Formula & Space group & Case & measured & Functional & Remark & Result \\
\hline
tetragonal NbP (001) deposited on cubic LiZnN (110) & - & - & - & r²SCAN+rVV10 & - & interface dipole Δ 1.90 eV \\
Cd4Te3Se & Pmm2 & Mn on Cd's site, site 1a at 0 0 0, in the growth that favours it most & - & r²SCAN+rVV10 with HSE06 band edges & further charges may be stable & energy of formation for net charge +2 with the electron chemical potential at the VBM 1.09 eV; energy of formation for net charge +1 with the electron chemical potential at the VBM 0.55 eV; energy of formation for net charge 0 with the electron chemical potential at the VBM 0.33 eV \\
Hf3TiO8 & P-1 & Nb on Hf's site, site 2i at 0.22 0.79 0.77 & - & DD-RSH-CAM & further charges may be stable & (+/-) defect level below the bottom of the conduction band 1.59 eV \\
Na$_2$Li(NH$_2$)$_3$ & P4$_2$/m & H vacancy, 8k site at (0.24, 0.31, 0.43), chemical potentials set by the host's decomposition phases & - & r²SCAN with HSE06 band edges & - & energy of formation for net charge +3 with the electron chemical potential at the VBM -2.63 eV; energy of formation for net charge +2 with the electron chemical potential at the VBM -1.84 eV; energy of formation for net charge +1 with the electron chemical potential at the VBM -0.19 eV \\
C14H24AuKN2O6S2 & P-1 & - & - & r²SCAN+rVV10 & - & magnitude of the Au quadrupole coupling constant 716 MHz; highest NQR transition frequency for Au 366 MHz \\
cubic ZnTe (110) deposited on orthorhombic Si$_2$N$_2$O (100) & - & - & - & r²SCAN+rVV10 & - & interface separation energy 1.04 J/m²; interface dipole Δ -0.69 eV \\
Sc3MgN & Pm & - & - & r²SCAN & - & average QTAIM atomic volume of Mg 23.9 Å^3; average QTAIM atomic volume of N 15.2 Å^3 \\
Co$_2$Si on a β-Ga$_2$O$_3$ (-201) substrate & - & - & - & r²SCAN & - & interfacial energy 1.46 J/m² \\
rhombohedral Bi$_2$Te$_3$ (0001)/tetragonal BaTe$_3$ (100) heterojunction & - & - & - & r²SCAN+rVV10 with HSE06 band edges & - & band offset VBM(Bi$_2$Te$_3$) − VBM(BaTe$_3$) 0.12 eV; band offset CBM(Bi$_2$Te$_3$) − CBM(BaTe$_3$) -1.17 eV \\
Cu$_2$ZnSnTe$_2$Se$_2$ & C2 & - & - & r²SCAN+rVV10 & - & u$_{rms}$(Sn) along a at 298 K 0.102 Å; root mean square displacement (RMSD) of Sn along the crystallographic b axis at 298 K 0.104 Å; rms vibrational amplitude of tin in the c direction at 298 K 0.104 Å; u$_{rms}$(Te) along a at 298 K 0.104 Å; root mean square displacement (RMSD) of Te along the crystallographic b axis at 298 K 0.105 Å; rms vibrational amplitude of tellurium in the c direction at 298 K 0.106 Å \\
tetragonal Ga$_2$Te$_5$ (100)/orthorhombic Bi$_2$O$_2$S (021) heterojunction & - & - & - & r²SCAN+rVV10 with HSE06 band edges & - & band offset CBM(Ga$_2$Te$_5$) − CBM(Bi$_2$O$_2$S) -0.36 eV \\
type-II clathrate germanium & - & holes & - & HSE06 & - & maximum power factor divided by relaxation time at room temperature 23 ×10¹⁰ W/(m K² s); maximum power factor divided by relaxation time at 600 K 46 ×10¹⁰ W/(m K² s); maximum power factor divided by relaxation time at 900 K 62 ×10¹⁰ W/(m K² s) \\
Mg3Si2O5(OH)4 & P31m & at 300 K & thermal conductivity 2.33 W/(m K) (lizardite, 298 K) & r²SCAN+rVV10 & - & κ$_L$ along a 24 W/(m K); b-direction phonon thermal conductivity k$_{ph}$ 24 W/(m K) \\
Ag$_2$CdSnTe$_2$Se$_2$ & Fmm2 & - & - & GW (G₀W₀@HSE06) & - & theoretical smallest valence-to-conduction band separation at the same k-point 0.71 eV \\
MnInSn2S5 & P21 & - & - & r²SCAN+rVV10 & - & energy by which the best altermagnetic configuration is favored over the best non-altermagnetic one -105 meV per magnetic atom \\
CoZn$_3$ & I4/mmm & - & - & r²SCAN & With all its spins parallel, the crystal lies 2.2 meV per spin above this order in r2SCAN, which is far less than in the model. So its spins don't follow the model, and none of these values can be relied on & T$_N$ 551 K; paramagnetic Curie temperature θ$_p$ -117 K; max. magnon speed 160 km s⁻¹ \\
rhombohedral Sb$_2$TeSe$_2$ (0001) deposited on orthorhombic BaCu$_2$S$_2$ (101) & - & - & - & r²SCAN+rVV10 & - & interface separation energy 0.44 J/m²; shortest nearest-neighbour distance across the interface 2.57 Å; interface dipole Δ -0.34 eV \\
CeHf$_3$O$_8$ & P-1 & Al substituting for Hf, 2i, frac. coords. 0.23 0.71 0.99, growth conditions minimizing the defect's E$_{form}$ & - & r²SCAN with HSE06 band edges & further charges may be stable & defect formation enthalpy with the Fermi energy at midgap 1.38 eV \\
SrTi$_4$(AsO$_4$)$_6$ & R-3 & at a temperature of 300 K & - & r²SCAN & - & κ$_L$ along a 1.4 W/(m K); b-direction phonon thermal conductivity k$_{ph}$ 1.4 W/(m K); κ$_L$ along c 1.5 W/(m K) \\
molybdenum ditelluride & P-6m2 & - & - & r²SCAN + SOC & The undoped crystal's own electrons and holes change the coefficient by 10 μV/K or more up to 10¹⁹ per cm³ at 900 K, and the second set's often at heavier doping and lower temperature too. Those values hang on the gap, and on giving electrons and holes the same relaxation time. r2SCAN usually makes a gap too narrow. HSE06 gives these bands a gap of 1.17 eV & c-axis electrical conductivity per relaxation time σ/τ of the undoped material at 600 K 0.00069 ×10¹⁸ per Ω m s; c-axis electrical conductivity per relaxation time σ/τ of the undoped material at 900 K 0.022 ×10¹⁸ per Ω m s \\
DyVO4 & I41/amd & on the r2SCAN structure & band gap 3.65 eV (powder, diffuse reflectance) & G₀W₀@r²SCAN & 4f levels left out & theoretical smallest valence-to-conduction band separation at the same k-point 4.93 eV \\
CuAuAl & I4mm & 197Au Mössbauer spectroscopy & - & r²SCAN & - & Au Mössbauer ΔE$_Q$ -2.44 mm/s; electric field gradient V$_{zz}$ at Au -23.0 ×10²¹ V/m²; electric field gradient asymmetry η at the gold nucleus 0.00 \\
Ta$_6$O$_{13}$(TeO$_3$)$_2$ & P6$_3$/m & Ta antisite on the Te site, at the allowed chemical potentials that minimize its formation energy & - & r²SCAN+rVV10 with HSE06 band edges & further charges may be stable & defect formation enthalpy with the Fermi energy at midgap 0.68 eV \\
Ca$_2$NiAuN & P4/mmm & 197Au Mössbauer spectroscopy & - & r²SCAN & - & Au Mössbauer ΔE$_Q$ -1.11 mm/s; electric field gradient V$_{zz}$ at Au -10.5 ×10²¹ V/m²; electric field gradient asymmetry η at the gold nucleus 0.00 \\